Calculated properties

DFT-PBEsol run on cubic calcium titanium trioxide finished: lowest optical phonon at the zone centre (negative if imaginary) = -136.6 cm⁻¹
PET-MAD-S 1.6 (machine-learned potential) run on half-Heusler MgCuSb (F-43m) finished: volume = 19.7 Å³/atom; vs experiment: volume 19.55 Å³/atom (diffraction)
PW91 run on BaAg2O2 (I4_1/amd), +1% (110) biaxial strain, out-of-plane dimension fixed (remark: doubtful: the differences between the cells may be largely numerical noise or rounding) finished: hole mass (harmonic mean over directions) = 0.707 m_e
PBE0@PBE run on ZnSiN2 (R3m), at 5 GPa finished: calculated band gap = 3.11 eV
DFT-PBEsol run on FeMoPBi (P3m1) finished: density of states at the Fermi level = 1.009 states/eV per atom, mean Fermi velocity = 2.231 10⁵ m/s, spin polarisation near the Fermi level = -50.96 %, largest spin moment on one atom = 1.296 μB
RPBE run on CdHg2Se3 (Imm2) (remark: doubtful) finished: shear modulus (Hill average) = 14.53 GPa, Young's modulus (Hill average) = 39.49 GPa, Poisson's ratio (Hill average) = 0.359, longitudinal speed of sound in a polycrystal = 3.136 km/s, transverse speed of sound in a polycrystal = 1.472 km/s, elastic Debye temperature = 157.1 K
GFN1-xTB (tight binding) run on SnSi2 (I4/mmm) finished: energy relative to the P-3m1 structure = 90.31 meV/atom
DFT-PBEsol run on Mg2C (Fm-3m), -2.4% uniaxial strain along [001] finished: volume = 13.0 Å³/atom
WC run on Ta5MoN6 (P-6m2), +2.4% biaxial strain parallel to (0001) finished: density of states within about 0.4 eV of the Fermi level = 0.169 states/eV per atom
PBE+U run on lithium manganese dioxide (P2/c), at a pressure of 2 GPa finished: largest spin moment on one atom = 3.724 μB; vs experiment: LiMnO2 (Pmmn): ordered moment 3.69 μB (for Mn, at 11 K, by neutron diffraction, on a powder)
HSEsol run on Ca5Zn2O7 (C2/m) finished: calculated smallest direct gap = 4.869 eV
vdW-DF2 run on Fe3Co4PtPd4 (Pmm2), -1.5% biaxial strain parallel to (010) finished: density of states within about 0.4 eV of the Fermi level = 0.789 states/eV per atom, spin polarisation near the Fermi level = -59.93 %, largest spin moment on one atom = 2.926 μB